Within PET-OMat-S (machine-learned potential), Cr8Os in I4/mmm is found to have a second-order elastic constant C44 of 105.0 GPa, a Poisson's ratio (Voigt–Reuss–Hill average) of 0.272, a polycrystalline longitudinal sound velocity of 6.324 km/s, a vt (polycrystal) of 3.539 km/s and a ΘD (elastic) of 512.7 K.

Zr4MoCo in I422 was studied in DFT (r2SCAN), where its theoretical density equals 7.244 g cm⁻³, its mean nearest-neighbour (NN) spacing equals 2.775 angstrom, its lattice constant a equals 6.407 angstrom, its unit cell dimension c equals 5.805 angstrom and its mean bond length between the Mo site and its 10 nearest neighbours equals 2.801 angstrom.

copper(I) dicyanamide in Pnma ((001)-plane biaxial strain: +1%) was studied in DFT (r2SCAN), where its calculated bandgap energy equals 2.9 eV.

Within DFT (PBEsol), InGaP2 in Cmmm is found to have a calculated bandgap energy of 0.0 eV. Experiment gives Ga0.5In0.5P (alloy, F-43m) a band gap of 1.9 eV (298 K, direct, random alloy (disordered Ga/In)).

MgCd2Cl6 in C2/m was studied in TASK, where its CBM effective mass equals 0.63 mₑ.

SrGeBr6 in R-3m was studied in hybrid DFT (HSE06) (remark: doubtful: it relaxed to a cell whose proportions differ from the given one's by over 8%), where its calculated bandgap energy equals 2.2 eV.

Within DFT (r2SCAN), Sr4Sb2O in I4mm is found to have a harmonic mean of the directional hole effective masses of 0.319 mₑ, a shear modulus (VRH average) of 28.31 GPa, a Hill-averaged Young's modulus of 69.29 GPa, a second-order elastic constant C11 of 93.48 GPa and a second-order elastic constant C12 of 21.13 GPa.

Within r2SCAN+D3(BJ), molybdenum hexafluoride in P-31m (remark: doubtful: two programs disagree under rev-vdW-DF2) is found to have a volume per atom of 14 Å³ per atom. When MoF6 (Pnma) is measured, the volume is 14.16 Å³/atom (diffraction).